Calculated properties

hexagonal ScPt2In [#194] by r²SCAN+D3(BJ)-ATM → mean atomic volume 18.5 Å³ per atom
ZnCdC2N4 [R-3m], 1 + 1 superlattice by PET-OMat-S (machine-learned potential) → mean atomic volume 12.4 Å³ per atom
4H-Ge [P63/mmc] by HSE12s → mean atomic volume 22.9 Å³ per atom; vs experiment: Ge (Fd-3m): volume = 22.63 Å³/atom (diffraction)
orthorhombic BrCl [#63], -0.5% biaxial strain in the (100) plane by rVV10 (remark: doubtful: it relaxed to a cell whose proportions differ from the given one's by over 8%) → mean atomic volume 28.2 Å³ per atom
rhombohedral In3Al2AsSb4 [#160] by PBEsol → mean atomic volume 31.0 Å³ per atom
tetragonal CaAu2In [#123] by PET-OMAD-S (machine-learned potential) → mean atomic volume 20.8 Å³ per atom
Mg9InGa2 [P4/mmm] by r2SCAN → mean atomic volume 20.7 Å³ per atom
cubic TaNi2 [#227] by PBEsol → mean atomic volume 12.5 Å³ per atom; vs experiment: TaNi2 (I4/mmm): volume = 13.23 Å³/atom (diffraction)
rhombohedral In3Ga2As4Sb [#160], at 3 GPa by HISS → mean atomic volume 25.7 Å³ per atom
trigonal PbHg7SSe7 [#156] by r2SCAN → mean atomic volume 30.2 Å³ per atom
orthorhombic Zr2TaRu6Al3 [#65] by PET-OMAD-S (machine-learned potential) → mean atomic volume 14.8 Å³ per atom
monoclinic HgZnCd2SSe3 [#8] by HSE06 → mean atomic volume 26.6 Å³ per atom
orthorhombic Ga2InAsSb2 [#44], +4.5% uniaxial strain along [001] by vdW-DF-C09 → mean atomic volume 29.7 Å³ per atom
B8 MgTe by PET-MAD-S 1.6+D3(BJ) (machine-learned potential) → mean atomic volume 25.7 Å³ per atom; vs experiment: MgTe (P63mc): volume = 32.42 Å³/atom (diffraction)
tetragonal Ti2Pt2Pd2InAl [#115] by MACE-MPA-0 (machine-learned potential) (remark: doubtful: it relaxed to a cell whose proportions differ from the given one's by over 8%) → mean atomic volume 16.0 Å³ per atom
tetragonal BaSr3Br4I4 [#107] by PBEsol → mean atomic volume 34.2 Å³ per atom
tetragonal Sc2PSe [#123] by TM → mean atomic volume 19.2 Å³ per atom
hexagonal YAu2Ga3 [#191] by PBEsol → mean atomic volume 18.4 Å³ per atom
RbLiZnF6 [P312], -0.75% uniaxial strain along [0001] by PET-OMAD-S (machine-learned potential) → mean atomic volume 15.5 Å³ per atom
Rh3Pd3Zn3InGa2 [Cmm2], at 2 GPa by PBEsol → mean atomic volume 13.9 Å³ per atom
CdI2-type SnSe2, +2.25% uniaxial strain along [1-100] by LDA (remark: doubtful: it relaxed to a cell whose proportions differ from the given one's by over 8%) → mean atomic volume 25.0 Å³ per atom; vs experiment: unstrained SnSe2 (P-3m1): volume = 25.73 Å³/atom (diffraction)
orthorhombic Zr2FeRh [#65] by r2SCAN → mean atomic volume 17.0 Å³ per atom
monoclinic Sb4Se4I3Cl [#8] by r²SCAN+D3(BJ) → mean atomic volume 32.1 Å³ per atom
orthorhombic Cs2PbBrI3 [#71], +1.6% biaxial strain in the (001) plane by SevenNet-l3i5+D3(BJ) (machine-learned potential) → mean atomic volume 51.8 Å³ per atom
GeSi4 [I-4m2] by r2SCAN → mean atomic volume 20.6 Å³ per atom
lime (CaO) by AM05 → mean atomic volume 13.6 Å³ per atom; vs experiment: volume = 13.95 Å³/atom (298 K, diffraction)
TiVC2 [R3m] by r²SCAN+rVV10 → mean atomic volume 9.7 Å³ per atom
Si4GeC3 [P-43m], -0.8% biaxial strain in the (001) plane by HSE06 → mean atomic volume 12.5 Å³ per atom
trigonal Sn2Si3C4Ge [#156], +1% uniaxial strain along [11-20] by HSE06 → mean atomic volume 14.5 Å³ per atom
RhAl3S6 [R-3], +0.8% uniaxial strain along [0001] by LDA → mean atomic volume 17.0 Å³ per atom
triclinic SrAs2S4 [#1] by PET-OMAD-S (machine-learned potential) → mean atomic volume 25.0 Å³ per atom
tetragonal Ba2SnBi [#123] by BEEF-vdW → mean atomic volume 38.9 Å³ per atom